PBE gives the neutral carbon self-interstitial in HfTa₄C₅ (tetratantalum hafnium pentacarbide) (space group Immm) (30-atom cell) a largest atomic shift in the host crystal of 0.323 Å. PBE+U predicts that ZnTiO3 (space group Pna21) has a calculated widest gap in the density of states around EF of 3.342 eV and a calculated electronic gap between occupied and empty levels of 3.342 eV. As measured, ZnTiO3 (R-3) has a band gap of 3.06 eV. HSE06@PBE predicts that a sheet of WMoS2Se2 (space group Cm) (1 layer) has a calculated band gap of 2.3 eV. Experimentally, WMoS2Se2 (alloy, P63/mmc) has an optical gap of 1.74 eV (nanostructure, UV-Vis absorbance). PBE gives a neutral Mo vacancy (next to 3 Mo, 3 Nb and 2 W) in NbW3Mo3 (space group R3m) (28-atom cell) an electronic DOS in a window of about ±0.4 eV centered on the Fermi energy of 0.569 states/eV per atom. r2SCAN predicts that Pb₄Te₃Se (space group Pmmm) has a ΔEf of -0.5 eV/atom. PBEsol predicts that a (100) slab of Ni₂CuSn (space group Ama2) (8.5 Å film) has an electronic DOS in a window of about ±0.2 eV centered on the Fermi energy of 0.663 states/eV per atom. HSE06 gives LaYNb2O8 (space group P2) (remark: doubtful: it includes the strain energy of another functional's geometry) an excess enthalpy over a mechanical mixture of P2/c YNbO₄ and P2/c LaNbO₄ of 13.11 meV per atom. PBE+U gives a (100) slab of ZnSiO₃ (zinc metasilicate) (space group C2/m) (5.9 Å film) (remark: doubtful: it includes the strain energy of another functional's geometry) a specific surface energy of -0.4 J m-2. PBEsol+D3(BJ) gives Zn₂InGa₃O₈ (space group Cm) a calculated band gap of 1.0 eV. HSE06@PBE gives HfSnS₄ (space group I4̄) a calculated widest gap in the density of states around EF of 2.572 eV and a calculated electronic gap between occupied and empty levels of 2.572 eV. PBE gives the neutral hydrogen interstitial in Cu (copper) (27-atom cell) an electronic DOS in a window of about ±0.4 eV centered on the Fermi energy of 0.280 states/eV per atom. r2SCAN gives the (001) surface of TaW2 (space group Fmmm) (6.8 Å film) (remark: doubtful: it includes the strain energy of another functional's geometry) a specific surface energy of 3.6 J m-2.